Ba5P4 (Cmce), substitutional tellurium on the phosphorus site (next to 1 P), substituted fraction x = 1/16; r2SCAN; lattice constant a: 16.60 Å; lattice constant b: 8.482 Å; lattice constant c: 8.567 Å; change in volume per atom: 1.816 %
gadolinium ditelluride (P4/nmm); PBEsol; lattice constant a: 4.385 Å; lattice constant c: 8.850 Å; density: 8.048 g/cm³; mean distance to the nearest neighbour: 3.149 Å; shortest distance between two atoms: 3.101 Å
Pt3Y8PSe4 (R-3m), substitutional cobalt on the platinum site, substituted fraction x = 1/6; r2SCAN; lattice constant a: 8.027 Å; lattice constant c: 20.74 Å; mean distance from the doped site to its 6 nearest neighbours: 2.706 Å; change in volume per atom: -0.832 %
Al5Sb3Te3 (Pm), substitutional bromine on the tellurium site (2-fold site), substituted fraction x = 1/9; r2SCAN; lattice constant a: 4.304 Å; lattice constant b: 13.03 Å; lattice constant c: 6.114 Å; mean distance from the doped site to its 2 nearest neighbours: 2.485 Å; change in volume per atom: 0.261 %
Pd2ScLu (Immm); PBEsol; lattice constant a: 4.712 Å; lattice constant b: 4.716 Å; lattice constant c: 6.651 Å; density: 9.723 g/cm³; mean distance to the nearest neighbour: 2.884 Å; mean distance from Lu to its 8 nearest neighbours: 2.885 Å
AlSc3O6 (Cmc2_1), substitutional chlorine on the oxygen site (site 2 of 4), substituted fraction x = 1/24; PBEsol; lattice constant a: 8.315 Å; lattice constant b: 10.47 Å; lattice constant c: 5.099 Å; mean distance from the doped site to its nearest neighbour: 2.214 Å; change in volume per atom: 3.438 %
AlPtCoIr (P4mm), substitutional germanium on the aluminum site, with 25% germanium; r2SCAN; lattice constant a: 2.810 Å; lattice constant c: 6.924 Å; mean distance from the doped site to its 12 nearest neighbours: 2.675 Å; change in volume per atom: 0.895 %
phi-In2Ag, substitutional chromium on the indium site, substituted fraction x = 1/16; r2SCAN; lattice constant a: 6.882 Å; lattice constant c: 5.611 Å; mean distance from the doped site to its 15 nearest neighbours: 3.305 Å; change in volume per atom: -1.175 %
frankdicksonite (barium fluoride), substitutional calcium on the barium site, substituted fraction x = 1/8; r2SCAN; lattice constant a: 6.107 Å; mean distance from the doped site to its 8 nearest neighbours: 2.487 Å; change in volume per atom: -4.163 %
LuFrS2 (P6_3/mmc), substitutional calcium on the lutetium site, substituted fraction x = 1/8; PBEsol; lattice constant a: 3.990 Å; lattice constant c: 16.03 Å; mean distance from the doped site to its 6 nearest neighbours: 2.793 Å; change in volume per atom: 0.782 %
AlGaNP (P-4m2), substitutional lead on the aluminum site, substituted fraction x = 1/8; r2SCAN; lattice constant a: 3.543 Å; lattice constant c: 9.934 Å; mean distance from the doped site to its 2 nearest neighbours: 2.348 Å; change in volume per atom: 3.074 %
Co7Rh2Ru3 (P3m1); PBEsol; lattice constant a: 2.600 Å; lattice constant c: 24.24 Å
chalcopyrite lithium aluminum telluride; HSE06; lattice constant a: 6.368 Å; lattice constant c: 11.82 Å; density: 4.005 g/cm³; mean distance to the nearest neighbour: 2.659 Å; shortest distance between two atoms: 2.624 Å; vs expt.: a = 6.351, c = 11.691 Å
MgSc3Ru2 (P4/mmm); r2SCAN; lattice constant a: 3.236 Å; lattice constant c: 10.83 Å; density: 5.289 g/cm³; mean distance to the nearest neighbour: 2.811 Å; shortest distance between two atoms: 2.703 Å
In3La9C2 (P-3m1); r2SCAN; lattice constant a: 7.326 Å; lattice constant c: 9.032 Å
Nb2HfSi2C5 (Cm), substitutional yttrium on the niobium site (site 1 of 2), substituted fraction x = 1/6; r2SCAN; lattice constant a: 5.750 Å; lattice constant b: 3.319 Å; lattice constant c: 14.10 Å; mean distance from the doped site to its 4 nearest neighbours: 2.308 Å; change in volume per atom: 2.356 %
6R-tantalum(IV) sulfide, substitutional aluminum on the tantalum site (site 2 of 2), substituted fraction x = 1/8; r2SCAN+D3(BJ); lattice constant a: 3.349 Å; lattice constant c: 35.85 Å; mean distance from the doped site to its 6 nearest neighbours: 2.458 Å; change in volume per atom: 0.693 %
Sc3GeN (P4/mbm); r2SCAN; lattice constant a: 6.113 Å; lattice constant c: 4.409 Å; density: 4.465 g/cm³; mean distance to the nearest neighbour: 2.325 Å; shortest distance between two atoms: 2.188 Å
HfBa2OS3 (Immm); HSE06; lattice constant a: 4.130 Å; lattice constant b: 5.039 Å; lattice constant c: 16.25 Å; density: 5.551 g/cm³; mean distance to the nearest neighbour: 2.592 Å; shortest distance between two atoms: 2.065 Å
PtMg2 (I4/mcm); r2SCAN; lattice constant a: 6.313 Å; lattice constant c: 5.645 Å; density: 7.194 g/cm³; mean distance to the nearest neighbour: 2.707 Å; shortest distance between two atoms: 2.707 Å; vs expt.: a = 6.334, c = 5.621 Å (cell quoted from ICSD entry 245120)
Heusler AlFe2Mn, substitutional cobalt on the manganese site, substituted fraction x = 1/8; PBEsol (remark: not the ground state); lattice constant a: 5.594 Å; mean distance from the doped site to its 8 nearest neighbours: 2.414 Å; change in volume per atom: -0.323 %
Pt2Cu (R-3m); r2SCAN; lattice constant a: 2.710 Å; lattice constant c: 20.17 Å; density: 17.62 g/cm³; mean distance to the nearest neighbour: 2.637 Å; shortest distance between two atoms: 2.637 Å
Sn6CuAu7Pd2 (Pm), substitutional silver on the gold site (site 5 of 7), with 14.3% silver; r2SCAN (remark: doubtful: the cells may differ in a second way, such as a distortion that only some of them made, so their differences needn't come from the stated change); lattice constant a: 7.745 Å; lattice constant b: 4.425 Å; lattice constant c: 9.968 Å; mean distance from the doped site to its 10 nearest neighbours: 2.952 Å; change in volume per atom: 2.271 %
NiWO4 (P2/c), Pd substituting for Ni, 25% Pd; HSE06 (remark: not the ground state); lattice constant a: 4.661 Å; lattice constant b: 5.729 Å; lattice constant c: 4.937 Å; mean distance from the doped site to its 6 nearest neighbours: 2.167 Å; change in volume per atom: 2.684 %
chalcopyrite AgInSe2 (I-42d), Na substituting for Ag, 1 in 8; r2SCAN; lattice constant a: 6.197 Å; lattice constant c: 11.82 Å; mean distance from the doped site to its 4 nearest neighbours: 2.773 Å; change in volume per atom: 1.002 %
A15 AlMo3 (Pm-3n), substitutional zinc on the molybdenum site, substituted fraction x = 1/24; r2SCAN; lattice constant a: 4.947 Å; mean distance from the doped site to its 14 nearest neighbours: 2.882 Å; change in volume per atom: 0.065 %
eta-carbide Cr3Nb3C, substitutional molybdenum on the niobium site, substituted fraction x = 1/12; r2SCAN; lattice constant a: 11.47 Å; mean distance from the doped site to its 2 nearest neighbours: 2.129 Å; change in volume per atom: -0.713 %
Ga2Co5Fe (I4/mmm); r2SCAN; lattice constant a: 4.041 Å; lattice constant c: 11.35 Å
GaInPSb (P3m1), substitutional germanium on the gallium site, with 25% germanium; r2SCAN; lattice constant a: 4.277 Å; lattice constant c: 6.949 Å; mean distance from the doped site to its 4 nearest neighbours: 2.619 Å; change in volume per atom: 1.120 %
Nb3CN2 (P2_1); r2SCAN; lattice constant a: 3.014 Å; lattice constant b: 5.504 Å; lattice constant c: 7.968 Å; density: 8.156 g/cm³; mean distance to the nearest neighbour: 2.198 Å; β of the conventional cell: 100.9 °
Mn2Ge (P63/mmc), Si substituting for Ge, 1 in 12; PBEsol; lattice constant a: 4.100 Å; lattice constant c: 4.970 Å; mean distance from the doped site to its 11 nearest neighbours: 2.516 Å; change in volume per atom: -0.613 %
BiMg2Na3O6 (C2/m), substitutional rubidium on the sodium site (site 1 of 2), substituted fraction x = 1/12; r2SCAN; lattice constant a: 5.467 Å; lattice constant b: 9.429 Å; lattice constant c: 5.811 Å; mean distance from the doped site to its 6 nearest neighbours: 2.580 Å; change in volume per atom: 3.243 %